crystal	symmetry	measured	theory	remark	atomic volume [Å³ per atom]
Cd2Hg2Mg3Zn3Se10	Pm	-	PET-OMAD-S (machine-learned potential)	-	25.9
PtNi4Cu4	I4/mmm	-	MACE-MPA-0 (machine-learned potential)	-	12.0
Hf4VN4	I4/m	-	PET-OMat-S (machine-learned potential)	-	12.3
Y4CoIrPd	P2/m	-	HSE06 hybrid DFT	-	22.2
V6Cr2Mo3In	Immm	-	GGA-PBEsol	-	13.7
WPd6In	P4/mmm	-	PET-OMat-S (machine-learned potential)	-	15.8
VMo3N4	P-6m2	-	PET-OMAD-S (machine-learned potential)	-	9.5
Ag3Ga2AlS6	I-4	-	PET-OMat-S+D3(BJ) (machine-learned potential)	-	21.1
Ba2Mg4Te5S	C2	-	GGA-PBEsol	-	30.5
WRhAl2	Cmmm	-	PET-OMat-S (machine-learned potential)	doubtful: it relaxed to a cell whose proportions differ from the given one's by over 8%	14.5
TiNi2Sn	Fm-3m	volume = 14.11 Å³/atom (diffraction)	GGA-PBEsol	-	13.8
Al2MnWO8	Cmmm	-	PET-OMat-S (machine-learned potential)	-	10.0
Pb4SnGeBr12	C2/m	-	r²SCAN+rVV10	-	33.8
MoO2F2	Cmcm	-	rev-vdW-DF2	-	13.1
GdPd4In	F-43m	-	GGA-PBEsol	-	17.6
K2CaSn2S4	C2/m	-	SevenNet-l3i5 (machine-learned potential)	-	32.2
NbW3Co4Ge4	Pm	-	r²SCAN+rVV10	-	13.2
CoCu2Al4	R-3m	-	GGA-PBEsol	-	13.3
Ca3V2O8	C2/m	-	CHGNet 0.3.0 (machine-learned potential)	doubtful: it relaxed to a cell whose proportions differ from the given one's by over 8%	13.9
Pb10TeSSe8	P-1	-	PET-OMAD-S (machine-learned potential)	-	28.6
TiNbC2	P4/mmm	-	r2SCAN meta-GGA	-	10.7
Ag4AlGa	P321	-	HSE06 hybrid DFT	-	16.9
ZrNb3Al2C2	P3m1	-	PET-OMAD-S (machine-learned potential)	-	14.9
SrCaMg4Ag8	P4/mmm	-	GGA-PBEsol	-	20.2